First-principles data

| crystal | symmetry | system | method | remark | atomic volume [Å^3/atom] | measured |
|---|---|---|---|---|---|---|
| GeNbZn$_{2}$ | P4/mmm | - | optB88-vdW | - | 15.6 | - |
| Ag$_{2}$AuSn | P4/mmm | - | MACE-MPA-0 (machine-learned potential) | - | 19.6 | - |
| α-PbO | P4/nmm | - | r2SCAN+rVV10 | - | 19.9 | volume = 19.83 Å³/atom (295 K, diffraction) |
| Nb5Cu2 | I4/mmm | - | r²SCAN | - | 16.4 | - |
| LuNiPb | P6$_{3}$mc | - | r²SCAN | - | 20.6 | - |
| C$_{12}$H$_{8}$N$_{2}$Se$_{4}$ | P$\bar{1}$ | - | r2SCAN+D3(BJ) | - | 12.3 | - |
| Cs$_{2}$F$_{5}$KOZr | I4mm | - | SevenNet-l3i5+D3(BJ) (machine-learned potential) | - | 20.6 | - |
| Au$_{4}$Nb | I4/mmm | - | PBEsol+SOC | - | 16.9 | - |
| BCd$_{3}$N$_{3}$ | P4/mmm | - | OFR2 | - | 13.4 | - |
| In$_{3}$N$_{4}$Y | Pm$\bar{3}$m | - | PET-OMAD-S (machine-learned potential) | - | 13.1 | - |
| AuCo$_{2}$Zr$_{2}$ | Immm | - | EAM (force field) | doubtful: it relaxed to a cell whose proportions differ from the given one's by over 8% | 17.1 | - |
| CeFe2Zn3 | P6/mmm | - | PBEsol | doubtful | 15.2 | - |
| Al$_{5}$Cu$_{4}$Ni | P4/mmm | - | r2SCAN+rVV10 | - | 12.5 | - |
| C$_{4}$Cr$_{2}$MoTa | Cm | - | PET-OMat-S (machine-learned potential) | - | 9.7 | - |
| GeSi$_{5}$ | P$\bar{3}$m1 | uniaxially strained by -2% along [0001] | PBEsol | - | 20.3 | - |
| TiMoNi4Ag2 | P-4m2 | - | PBEsol | - | 13.2 | - |
| C$_{5}$HfSi$_{3}$Ta | Cm | - | SevenNet-l3i5 (machine-learned potential) | - | 12.2 | - |
| ordered InGaBiAs$_{0.5}$Sb$_{0.5}$ | C2 | - | PET-OMat-S (machine-learned potential) | - | 33.2 | - |
| Cu$_{4}$Pd$_{3}$Pt | Im$\bar{3}$m | - | EAM (force field) | - | 13.3 | - |
| Ba$_{2}$Bi$_{2}$O$_{5}$ | P2$_{1}$/c | uniaxially strained by -0.75% along [010] | SevenNet-0+D3(BJ) (machine-learned potential) | - | 18.8 | - |
| Bi$_{2}$O$_{6}$SnSr | R3 | (10$\bar{1}$0)-plane biaxial strain: -0.8% | r²SCAN | - | 16.3 | - |
| CdPt$_{5}$ | Cmmm | - | PBEsol | - | 15.5 | - |
| MoN$_{6}$W$_{5}$ | P3m1 | (0001)-plane biaxial strain: +1% | r²SCAN | - | 11.8 | - |
| ordered InAs$_{0.2}$Sb$_{0.8}$ | R$\bar{3}$m | at a pressure of 4 GPa | PET-MAD-S 1.6 (machine-learned potential) | - | 25.3 | - |